DFT results

At the LAK level, ScB2Sb3 (P-6m2) shows a computed band gap of 0.00 eV.

According to LDA, Nb2W2Mo (C2/m) has a computed band gap of 0.00 eV.

According to PBEsol, low cristobalite (SiO2) (-1% biaxial strain in the (100) plane) has a computed band gap of 5.57 eV. In the lab, unstrained SiO2 (amorphous, fused silica) shows a band gap of 9.0 eV (298 K).

According to r2SCAN, ordered CdS0.5Se0.5 (Cm) (Cm order with 50% unlike pairs) has a computed band gap of 1.27 eV.

At the PBEsol level, Sc2GaN3 (P-3m1) shows a computed band gap of 0.69 eV.

According to PBEsol, Na3BaLuSe4 (P-43m) has a computed band gap of 2.28 eV.

According to GW (G0W0@PBE), ordered Mg0.25Zn0.75O (P3m1) (+2% biaxial strain in the (0001) plane) has a computed band gap of 2.63 eV. Experiment gives Mg0.25Zn0.75O (alloy, P63mc) a band gap of 3.83 eV (film, optical absorption).

At the PBEsol level, an ultrathin sheet of SnSSe (-1% biaxial strain in its plane) shows a computed band gap of 0.83 eV.